{"formula": "AsGeTe3", "sg": "P21/m, #11", "xc": "HSE06", "calculated band gap [eV]": 0.00}
{"formula": "Ba2O9V3", "sg": "P21, #4", "xc": "r²SCAN", "V/N [Å^3/atom]": 14.9, "experiment": "volume 14.70 Å³/atom (diffraction)"}
{"formula": "Pd5SnTe2", "sg": "I4/mmm, #139", "xc": "r²SCAN", "K0 [GPa]": 36}
{"formula": "HgK2SnTe4", "sg": "I-42m, #121", "xc": "HSEsol, of the electrons alone, at long wavelengths", "optical birefringence": 0.556, "refractive index (RI)": 2.748}
{"formula": "GdCuO2", "sg": "R-3m", "xc": "r2SCAN+U", "shear modulus [GPa]": 32, "Young's modulus E [GPa]": 89}
{"formula": "FeGa2Mn", "sg": "I4/mmm, #139", "xc": "r²SCAN", "calculated band gap [eV]": 0.00}
{"formula": "Cu9SrZn2", "sg": "I41/amd, #141", "case": "wavelength: 633, thickness: 10", "xc": "PBEsol", "smallest principal plasma frequency ħω_p [eV]": 4.16, "plasma frequency anisotropy ωp,mid/ωp,max along the principal axes": 0.81, "spectral reflectance at 633 nm [%]": 78, "quasi-static Q_LSPR (−ε1/ε2) at 633 nm": 1.81, "CIE L*": 85, "a* (CIE 1976 L*a*b*)": 6}
{"formula": "Pb5S17Sb8", "sg": "C2/c, #15", "xc": "HSE06", "calculated band gap [eV]": 2.00, "experiment": "band gap 1.5 eV (plagionite)"}
{"formula": "Mg4O5V", "sg": "C2/m, #12", "xc": "derived from Berry phases for the Born charges (r2SCAN+U)", "maximum principal-axis Born charge Z* for V [e]": 1.79}
{"formula": "B2Fe5Ge", "sg": "I4/mcm, #140", "xc": "r²SCAN", "calculated band gap [eV]": 0.00}
{"formula": "MnS6Ti2", "sg": "C2/m, #12", "xc": "HSE06", "calculated band gap [eV]": 0.69}
{"formula": "Ag5B3(105) slab", "sg": "I4/mcm, #140", "xc": "r²SCAN", "remark": "perhaps lowered by a distortion", "surface energy σ [J/m2]": 0.45}
{"formula": "Mg4Se5Zn", "sg": "I-4, #82", "xc": "r2SCAN+rVV10", "calculated density [g/cc]": 3.66, "formation energy ΔEcp relative to the most competing phases [meV per atom]": 27, "cohesive energy per atom [eV/atom]": 3.56}
{"formula": "corundum-type Mg4O9Ta2", "sg": "P-3c1, #165", "case": "temperature: 300", "xc": "HSE06", "κL along the highest-κL direction (BTE, HSE06, 300 K) [W/m-K]": 7.93, "orientation-averaged phonon thermal conductivity at 300 K excluding phonon-isotope scattering (BTE with the HSE06 hybrid functional) [W/m-K]": 7.26, "fractional four-phonon scattering rate Γ4/Γ_tot of heat-carrying phonons at 300 K from the HSE06 Boltzmann transport equation (BTE) [%]": 3.5, "phonon mean-free-path at a normalised accumulated thermal conductivity of 0.5 at 300 K (Peierls–Boltzmann equation, HSE06) [nm]": 57.5, "lattice thermal conductivity κa at 300 K (Boltzmann transport, HSE06 hybrid functional) [W/m-K]": 6.86, "bb component of the lattice thermal conductivity tensor at 300 K (BTE with HSE06 force constants) [W/m-K]": 6.86}
{"formula": "InPS4", "sg": "I-4, #82", "xc": "B3LYP, of the electrons alone, at long wavelengths", "optical birefringence": 0.063, "refractive index (RI)": 2.151, "experiment": "refractive index 2.475 (at 546 nm, along c)"}
{"formula": "Na8Sn", "sg": "I4/mmm, #139", "xc": "r²SCAN", "shear modulus [GPa]": 4, "Young's modulus E [GPa]": 10}